First-principles data

Calculations on CrCoGe (P63/mmc) with r2SCAN+SOC yield a magnetic moment of 1.1 μ_B/atom. Calculations on Y2VCu3 (R-3m) with HSE yield a magnetic moment of 0.7 μ_B/atom. With rMS-RPBEl, we obtain for ZrTiFeAl3 (R3m, No. 160) a magnetic moment of 0.2 μ_B/atom. Calculations on Co8N (Fm-3m, No. 225) (+1.5% shear, axes [001] and [110]) with GGA-PBEsol yield a magnetic moment of 1.2 μ_B/atom. With BLYP+U, we obtain for Sr2RuHgO6 (C2/m, No. 12) (in the unit cell of Sr2RuZnO6) a magnetic moment of 0.2 μ_B/atom. Calculations on Fe5Ni (P4/mmm, No. 123) (uniaxially strained by +1.5% along [001]) with DFT-LDA (remark: not the ground state) yield a magnetic moment of 2.1 μ_B/atom. Calculations on Cr2AlC (C2/m, No. 12) with MS-PBEl yield a magnetic moment of 0.4 μ_B/atom. With r²SCAN, we obtain for FeAgO4 (I-4, No. 82) (in the unit cell of RuAgO4) (remark: doubtful: it relaxed to a cell whose proportions differ from the given one's by over 8%) a magnetic moment of 0.2 μ_B/atom. With WC, we obtain for YZrCu2 (Fm-3m, No. 225) (remark: doubtful) a magnetic moment of 0.0 μ_B/atom. With optPBE-vdW, we obtain for HfFe5 (F-43m) (at 7.5 GPa) a magnetic moment of 1.6 μ_B/atom. Calculations on CrNiF6 (R-3, No. 148) with r²SCAN yield a magnetic moment of 0.0 μ_B/atom. With PBEsol+SOC, we obtain for TiAu5 (Cmmm, No. 65) a magnetic moment of 0.1 μ_B/atom. With r²SCAN, we obtain for CoFeSb (P4/nmm) (remark: doubtful: two programs disagree under PBEsol) a magnetic moment of 1.5 μ_B/atom. Calculations on Fe2PtPd (P4/mmm) (+2.4% biaxial strain in the (001) plane) with HSE yield a magnetic moment of 1.9 μ_B/atom. With r²SCAN, we obtain for Mn4Fe2GeSi (P-4m2, No. 115) (at 16 GPa) (remark: doubtful) a magnetic moment of 0.5 μ_B/atom. Calculations on CaNi4O8 (R-3m, No. 166) (biaxially strained by +1.5% in the (0001) plane) with mBEEF yield a magnetic moment of 0.2 μ_B/atom. With HLE17, we obtain for Cs2MoF5 (P4/mmm, No. 123) (biaxially strained by +1.5% in the (001) plane) (remark: not the ground state) a magnetic moment of 0.4 μ_B/atom. With rVV10, we obtain for Co2CrSe4 (P-42m, No. 111) (in the unit cell of Co2CrS4) a magnetic moment of 0.3 μ_B/atom. Calculations on MnRh4 (I4/m, No. 87) with rMS-RPBEl (remark: not the ground state) yield a magnetic moment of 0.6 μ_B/atom. Calculations on Cu2CoCrO4 (C2/m, No. 12) (biaxially strained by +1.2% in the (001) plane) with r²SCAN (remark: doubtful: the run may have ended in a false, metastable or unconverged electronic or spin state) yield a magnetic moment of 0.2 μ_B/atom. With r²SCAN, we obtain for FeCo4Mn (P6/mmm, No. 191) (remark: doubtful) a magnetic moment of 1.0 μ_B/atom. Calculations on Mn2CoGe (F-43m, No. 216) (biaxially strained by -1% in the (001) plane) with rSCAN (remark: doubtful: the run may have ended in a false, metastable or unconverged electronic or spin state) yield a magnetic moment of 2.2 μ_B/atom. When unstrained Mn2CoGe (F-43m) is measured, the saturation moment per atom is 0.7475 μB (polycrystal, 5 K, SQUID). With r²SCAN, we obtain for BaSr2NiO4 (C2/c) (at 2.5 GPa) a magnetic moment of 0.2 μ_B/atom. With r2SCAN+rVV10, we obtain for FeAu5 (Cmmm, No. 65) (in the unit cell of PdAu5) a magnetic moment of 0.6 μ_B/atom.